monoclinic ordered Zn3Ga0.5Al1.5O6 (space group No. 8), +2% (001) biaxial strain; HSE06@PBE; computed energy band gap 3.3 eV
orthorhombic B7N2P3As2 (space group No. 44); PET-OMat-S (machine-learned potential); VRH shear modulus G 120.5 GPa; VRH-averaged elastic modulus E 292.5 GPa; isotropic Poisson ratio (VRH) 0.213; calculated Vickers hardness (empirical relation) 18.20 GPa; longitudinal wave speed cL in a polycrystal 9.233 km s⁻¹; polycrystalline transverse sound velocity 5.573 km s⁻¹
Al2PAs (space group P3m1), -2.4% uniaxial strain along [0001]; GFN1-xTB (tight binding); strain-induced change in total energy 4.799 meV atom⁻¹; applied uniaxial stress (σ > 0 for tension) -2.991 GPa
monoclinic In3GaN3As (space group No. 6); LDA; density of electronic states g(E) within roughly 0.2 eV on either side of the Fermi level 0.117 states/eV per atom
tetragonal Sr2NbZrO6 (space group No. 123); SevenNet-l3i5 (machine-learned potential); VRH shear modulus G 69.78 GPa; VRH-averaged elastic modulus E 182.0 GPa; second-order elastic constant C11 311.6 GPa; second-order elastic constant C12 79.13 GPa; second-order elastic constant C13 76.47 GPa; second-order elastic constant C33 304.5 GPa
gamma-zirconium monohydride; PET-OMAD-S (machine-learned potential); average volume per atom 13 Å³/atom [observed: volume = 13.01 Å³/atom (diffraction)]
KCrW2O8 (space group C2/m); PBE+U; cell length a 9.420 Å; b 5.849 Å; lattice parameter c 7.822 Å; β (conventional cell) 91.30 degrees
NbAl (space group Cmmm); rev-vdW-DF2; density of electronic states g(E) within roughly 0.2 eV on either side of the Fermi level 0.465 states/eV per atom
rhombohedral ordered In0.5Ga0.5As0.75Sb0.25 (space group No. 160), under uniaxial strain of +0.75% in the [0001] direction; PBEsol; strain-induced change in total energy 0.374 meV atom⁻¹; applied uniaxial stress (σ > 0 for tension) 0.764 GPa
rhombohedral Al2SbBi (space group No. 160); PBEsol; minimum optical phonon frequency ω_min at the Γ point (imaginary modes negative) 39.03 cm⁻¹
WTiV2O8 (space group P2/m), -1.5% uniaxial strain along [001]; PBE; average volume per atom 11 Å³/atom
cubic bismuth monotelluride (BiTe) (space group No. 225), +1.5% (110) biaxial strain; PET-OMAD-S (machine-learned potential); strain-induced change in total energy 1.198 meV atom⁻¹; mean biaxial stress (tension positive) 0.379 GPa
orthorhombic CaCoZnIn3 (space group No. 63); PBE; cell length a 4.314 Å; b 16.62 Å; lattice parameter c 7.255 Å
ThCr2Si2-type BaCo2As2 (space group I4/mmm); AM05; magnetic moment per atom 0.2 μ_B/atom
tetragonal YNi2Ge2 (space group No. 139); revTPSS; average volume per atom 16 Å³/atom
hexagonal ordered Si0.5Ge0.5 (space group No. 194); PBEsol; ρ_calc 4.745 g/cc; average nearest-neighbour interatomic distance 2.605 Å; cell length a 3.759 Å; lattice parameter c 5.761 Å; minimum nearest-neighbour distance for Si 2.605 Å
monoclinic NbWO4 (space group No. 14), under an applied pressure of 2 GPa; PW91; density of electronic states g(E) within roughly 0.4 eV on either side of the Fermi level 0.932 states/eV per atom
hexagonal silica (SiO2) (space group No. 180), under uniaxial strain of -3.6% in the [1-100] direction; non-SCC DFTB (tight binding); strain-induced change in total energy 6.310 meV atom⁻¹; applied uniaxial stress (σ > 0 for tension) -4.162 GPa
hexagonal Co2OS (space group No. 187), under an applied pressure of 2.5 GPa; PBEsol; average volume per atom 10 Å³/atom
BaAl2TiO6 (space group R32); MACE-MPA-0 (machine-learned potential) (remark: without LO-TO splitting); highest Γ-point phonon frequency 769 cm⁻¹
trigonal AuInTe2 (space group No. 156); r2SCAN; density of electronic states g(E) within roughly 0.2 eV on either side of the Fermi level 0.201 states/eV per atom
monoclinic ordered GaAs0.75Sb0.25 (space group No. 8); r2SCAN; ΔHf -0.4 eV per atom
GeSi3 (space group C2), -1.5% biaxial strain in the (001) plane; Tersoff (force field); strain-induced change in total energy 4.764 meV atom⁻¹; mean biaxial stress (tension positive) -2.395 GPa
orthorhombic ordered Sr5Ge1.5Si1.5 (space group No. 22), -1.5% (100) biaxial strain; PET-OMAD-S (machine-learned potential); strain-induced change in total energy 1.995 meV atom⁻¹; mean biaxial stress (tension positive) -0.848 GPa
monoclinic Au10SnBi (space group No. 5), under uniaxial strain of -1.6% in the [100] direction; PBE; longest Sn–neighbour distance in the first coordination sphere 3.030 Å; average lateral strain 0.819 %
orthorhombic Si2GeO6 (space group No. 21), uniaxial strain ∥ [100]: +2.4%, transverse dimensions constant; PBEsol (remark: doubtful); strain-induced change in total energy 4.507 meV atom⁻¹
orthorhombic BAlAsSb (space group No. 25); PET-MAD-S 1.6 (machine-learned potential) (remark: without LO-TO splitting); highest Γ-point phonon frequency 564 cm⁻¹
trigonal Cd2HgSe3 (space group No. 156); r2SCAN+D3(BJ); average volume per atom 29 Å³/atom
wurtzite zinc selenide (space group No. 186); HSE06@PBE; computed direct band gap 2.370 eV [observed: band gap = 2.8 eV (wurtzite, 300 K, direct)]
tetragonal magnesium niobate (MgNb2O6) (space group No. 113), uniaxial strain ∥ [110]: +2.25%, transverse dimensions constant; HSE06@PBE; computed direct band gap 4.513 eV [observed: unstrained MgNb2O6 (Pbcn): optical gap = 4.2 eV (single crystal, 15 K, optical absorption edge)]
monoclinic InGa5P6 (space group No. 8); GFN1-xTB (tight binding); average volume per atom 23 Å³/atom
monoclinic ordered Ga0.75Al0.25N (space group No. 6), -0.75% (001) biaxial strain; PBE+D3(BJ); hole eff. mass (directional harmonic avg.) 0.526 m_e